Calculated properties

Formula & Symmetry & System & measured & Theory & Result \\
\hline
orthorhombic CsBaBr$_{3}$ & Pnma, orthorhombic & - & - & HSE06@PBE & computed direct band gap 5.512 eV \\
SnSiO4 & Cmmm & -1.5% biaxial strain in the (001) plane & - & DFT-PBE & E(ε) − E(0) 6.050 meV/atom; direction-averaged in-plane stress σ$_{ip}$ (positive for tension) -6.130 GPa \\
defect chalcopyrite cadmium gallium telluride & - & - & volume 31.32 Å³/atom (diffraction) & DFT-PBEsol & atomic volume 31.3 Å³ per atom \\
SnSeS & - & two-dimensional crystal, under an in-plane biaxial strain of +1.5% & - & DFT (LDA) & ⟨d$_{NN}$⟩ 2.614 Å; vertical distance between the top and bottom atoms 3.176 Å; shortest bond length from Se to its first coordination sphere 2.684 Å; longest Se bond length in the first coordination shell 2.687 Å \\
tetragonal Fe$_{2}$Co$_{3}$Ag$_{3}$ & P4mm, tetragonal & uniaxially strained by -0.75% along [001] & - & DFT-PBEsol & lattice constant a 3.835 Å; lattice parameter c 7.157 Å; crystal density 9.656 g/cm^3; ⟨d$_{NN}$⟩ 2.506 Å; shortest bond length from Co to its first coordination sphere 2.386 Å; longest Co bond length in the first coordination shell 2.720 Å \\
cubic RuNiAgAl & F$\bar{4}$3m, cubic & - & - & SevenNet-0 (machine-learned potential) & formation energy per atom 0.01 eV per atom \\
monoclinic Al$_{4}$PAsSb$_{2}$ & Cm, monoclinic & -1% (100) biaxial strain & - & HSE06@PBE & computed band gap 1.11 eV \\
tetragonal Sr$_{2}$HfTiO$_{6}$ & I4/m, tetragonal & +1% (110) biaxial strain & - & MACE-MPA-0 (machine-learned potential) & atomic volume 13.3 Å³ per atom \\